Calculated properties

Formula, Space group, Case, experiment, Theory, Result
TiSi2C3, P3m1, -2% uniaxial strain along [0001], -, r2SCAN, lattice parameter a 3.158 Å; c-axis length 7.711 Å; crystal density 3.493 g/cm³; mean nearest-neighbour (NN) spacing 1.895 Å; d_min(C–first shell) 1.857 Å; distance from carbon to the furthest atom in its first coordination sphere 2.049 Å
MgCdPd3Si, "R3m, no. 160", -, -, r2SCAN, lattice parameter a 5.467 Å; c-axis length 11.24 Å; crystal density 8.287 g/cm³; mean nearest-neighbour (NN) spacing 2.567 Å; mean bond length at the Mg site for 16-fold coordination 3.073 Å
Ge2As2Te5, "P-3m1, no. 164", under uniaxial strain of -0.75% in the [11-20] direction, "unstrained Ge2As2Te5 (trigonal, P-3m1): a = 4.084, c = 17.01 Å, density = 6.3 g/cm³ (X-ray density)", r2SCAN+rVV10, lattice parameter a 4.109 Å; c-axis length 16.91 Å; crystal density 6.295 g/cm³; mean nearest-neighbour (NN) spacing 2.879 Å; d_min(As–first shell) 2.819 Å; distance from arsenic to the furthest atom in its first coordination sphere 3.013 Å
SnSiGe2, Pm, +2% uniaxial strain along [010], -, r2SCAN, lattice parameter a 7.119 Å; b-axis length 4.215 Å; c-axis length 7.133 Å; crystal density 4.795 g/cm³; mean nearest-neighbour (NN) spacing 2.461 Å; d_min(Si–first shell) 2.394 Å
La2Ti2SiO9, "C2/m, no. 12", -, "a = 17.029, b = 5.742, c = 7.631 Å (diffraction structure determination, on the paper's own axes)", HSE06, lattice parameter a 16.96 Å; b-axis length 5.736 Å; c-axis length 7.667 Å; crystal density 5.210 g/cm³; mean nearest-neighbour (NN) spacing 1.854 Å; conventional unit cell angle β 111.2 °
NiAu3, "P4/mmm, no. 123", -, -, r2SCAN, lattice parameter a 2.925 Å; c-axis length 7.354 Å; crystal density 17.15 g/cm³; mean nearest-neighbour (NN) spacing 2.700 Å; d_min(Au–first shell) 2.629 Å; distance from gold to the furthest atom in its first coordination sphere 2.925 Å
TaNbAu3, "Cmcm, no. 63", -, -, r2SCAN, lattice parameter a 4.112 Å; b-axis length 20.61 Å; c-axis length 4.109 Å; crystal density 16.50 g/cm³; mean nearest-neighbour (NN) spacing 2.874 Å
Ag2PbBr4, "C2/m, no. 12", "(010) biaxial strain, ε = +0.75%", -, PBEsol, lattice parameter a 13.52 Å; b-axis length 4.451 Å; c-axis length 7.519 Å; crystal density 5.627 g/cm³; mean nearest-neighbour (NN) spacing 2.659 Å; d_min(Pb–first shell) 3.012 Å
CsNaMoCl6, "P312, no. 149", -, -, r2SCAN, lattice parameter a 6.830 Å; c-axis length 7.624 Å; crystal density 2.504 g/cm³; mean nearest-neighbour (NN) spacing 2.559 Å; d_min(Na–first shell) 2.786 Å; distance from sodium to the furthest atom in its first coordination sphere 2.786 Å
ZrPt2S2Te4, P3m1, +2.25% biaxial strain in the (0001) plane, -, r2SCAN+rVV10, lattice parameter a 3.929 Å; c-axis length 16.58 Å; crystal density 7.912 g/cm³; mean nearest-neighbour (NN) spacing 2.687 Å; d_min(Zr–first shell) 2.893 Å; distance from zirconium to the furthest atom in its first coordination sphere 2.898 Å
ZrSnO4, I-4m2, -, -, r2SCAN, lattice parameter a 3.969 Å; c-axis length 10.72 Å; crystal density 5.388 g/cm³; mean nearest-neighbour (NN) spacing 2.058 Å
RuAl2, "I4/mmm, no. 139", -, RuAl2 (Fddd): density = 6.206 g/cm³ (X-ray), r2SCAN, lattice parameter a 3.122 Å; c-axis length 8.437 Å; crystal density 6.262 g/cm³; mean nearest-neighbour (NN) spacing 2.584 Å; mean bond length at the Ru site for 14-fold coordination 2.779 Å
KLiSe, "P4/nmm, no. 129", -, "a = 4.517, c = 7.241 Å (diffraction)", PBEsol, lattice parameter a 4.458 Å; c-axis length 7.187 Å; crystal density 2.907 g/cm³; mean nearest-neighbour (NN) spacing 2.851 Å; d_min(Se–first shell) 2.625 Å; distance from selenium to the furthest atom in its first coordination sphere 2.625 Å
Ta2AuZn, "Cmm2, no. 35", -, -, r2SCAN, lattice parameter a 3.652 Å; b-axis length 4.299 Å; c-axis length 8.550 Å; crystal density 15.44 g/cm³; mean nearest-neighbour (NN) spacing 2.755 Å
Ba2IrCu, "R3m, no. 160", "(0001) biaxial strain, ε = +1.5%", -, r2SCAN, lattice parameter a 4.455 Å; c-axis length 25.30 Å; crystal density 6.076 g/cm³; mean nearest-neighbour (NN) spacing 2.912 Å; d_min(Cu–first shell) 2.572 Å; distance from copper to the furthest atom in its first coordination sphere 2.572 Å
TiSnPtS6, "R3, no. 146", pressurized to 2 GPa, -, r2SCAN+D3(BJ), lattice parameter a 6.088 Å; c-axis length 16.55 Å; crystal density 5.196 g/cm³; mean nearest-neighbour (NN) spacing 2.406 Å; d_min(S–first shell) 2.386 Å; distance from sulfur to the furthest atom in its first coordination sphere 2.561 Å
Zr5Ru3, "P4/mmm, no. 123", -, -, r2SCAN, lattice parameter a 3.279 Å; c-axis length 13.83 Å; crystal density 8.476 g/cm³; mean nearest-neighbour (NN) spacing 2.827 Å; d_min(Zr–first shell) 2.824 Å; distance from zirconium to the furthest atom in its first coordination sphere 3.687 Å
NaLi2BiBr6, "R-3, no. 148", "(0001) biaxial strain, ε = +0.75%", -, r2SCAN, lattice parameter a 7.033 Å; c-axis length 20.67 Å; crystal density 4.080 g/cm³; mean nearest-neighbour (NN) spacing 2.748 Å; d_min(Na–first shell) 2.969 Å; distance from sodium to the furthest atom in its first coordination sphere 2.969 Å
beta-Si3N4, "P63/m, no. 176", -, "a = 7.608, c = 2.91 Å (β), density = 3200 kg/m³ (β)", r2SCAN, lattice parameter a 7.606 Å; c-axis length 2.906 Å; crystal density 3.201 g/cm³; mean nearest-neighbour (NN) spacing 1.732 Å; d_min(Si–first shell) 1.729 Å; distance from silicon to the furthest atom in its first coordination sphere 1.736 Å
Hf2NbIrO8, Cmm2, -, -, r2SCAN, lattice parameter a 6.742 Å; b-axis length 6.761 Å; c-axis length 6.279 Å; crystal density 8.936 g/cm³; mean nearest-neighbour (NN) spacing 2.012 Å
ordered Ta0.5Nb0.5Bi, "Pmm2, no. 25", "(010) biaxial strain, ε = +1%", -, r2SCAN, lattice parameter a 3.855 Å; b-axis length 3.767 Å; c-axis length 12.71 Å; crystal density 12.45 g/cm³; mean nearest-neighbour (NN) spacing 2.875 Å; d_min(Nb–first shell) 2.879 Å
Rb2InScS4, P-3m1, -, -, r2SCAN, lattice parameter a 3.885 Å; c-axis length 15.20 Å; crystal density 3.836 g/cm³; mean nearest-neighbour (NN) spacing 2.805 Å
Zr4BN3, "Pm-3m, no. 221", -, -, r2SCAN, lattice parameter a 4.656 Å; crystal density 6.872 g/cm³; mean nearest-neighbour (NN) spacing 2.328 Å
ScNb2Si2, P4/mbm, -, -, r2SCAN, lattice parameter a 6.896 Å; c-axis length 3.456 Å; crystal density 5.798 g/cm³; mean nearest-neighbour (NN) spacing 2.579 Å